Within PET-OMAD-S (machine-learned potential), Sc6AlN7 in I4/mmm is found to have a lowest zone-center optical phonon frequency (negative if imaginary) of 38.41 cm-1.

Within MACE-MPA-0 (machine-learned potential), KC in Immm is found to have a volume of 26.5 Å3/atom. When KC (C2/m) is measured, the volume is 32.07 Å³/atom (diffraction).

Within HSE06+BSE, CaGa2O4 in Fd-3m is found to have an index of refraction at 589 nm (excitons included) of 1.954. When CaGa2O4 (phase not stated) is measured, the refractive index is 1.778 (at 589 nm, greatest principal value).

Within WC, Hf2MnIr in I4/mmm is found to have a DOS near E_F (about ±0.4 eV) of 0.403 states/eV per atom.

Rh2Fe3 in I4/mmm was studied in DFT (PBEsol), where its volume equals 12.7 Å3/atom.

Within DFT (LDA), MgSc2Ir in P4/mmm (lattice fixed to that of MgSc2Ni) (remark: doubtful) is found to have a Fermi-surface average of v_F of 2.427 10⁵ m/s.

CaHgCl2 in R-3m was studied in DFT (LDA) (remark: doubtful: it relaxed to a cell whose proportions differ from the given one's by over 8%), where its Debye temperature (elastic) equals 140.8 K.

Al5P3Sb2 in R3m was studied in DFT (r2SCAN), where its volume equals 23.9 Å3/atom.

Within WC, Zn2PtAg in P4/mmm is found to have a DOS near E_F (about ±0.2 eV) of 0.215 states/eV per atom.

Ti2RuRh in Fm-3m was studied in DFT (r2SCAN), where its formation energy from the elements equals -0.80 eV per atom.

sodium tetrathiotantalate in I-42m was studied in AM05, where its formation energy from the elements equals -1.04 eV per atom.

Y2AgF8 in C2/m (lattice fixed to that of La2AgF8) was studied in hybrid DFT (HSE06), where its lowest zone-center optical phonon frequency (negative if imaginary) equals 35.38 cm-1.

Within DFT (PBEsol), In2AlP2As in P-3m1 (lattice fixed to that of In2AlP2Sb) is found to have a theoretical VBM–CBM gap of 0.00 eV.

SrPtAl2 in R3m was studied in DFT (r2SCAN), where its ρ equals 5.941 g cm⁻³, its average nearest-neighbor distance equals 2.702 Å, its cell length a equals 4.367 Å, its c-axis lattice parameter equals 17.09 Å and its mean Sr-site bond distance (CN = 11) equals 3.452 Å.

Within DFT (PBEsol), Sr3STe2 in P-3m1 is found to have a lowest zone-center optical phonon frequency (negative if imaginary) of 67.39 cm-1, a ⟨ε_∞⟩ of 5.893, a mean long-wavelength refractive index of 2.428 and a birefringence Δn (n_e − n_o) of -0.020.

ZrTiCl6 in Fm-3m was studied in SevenNet-l3i5 (machine-learned potential) (remark: not the ground state), where its K_0 equals 41 GPa.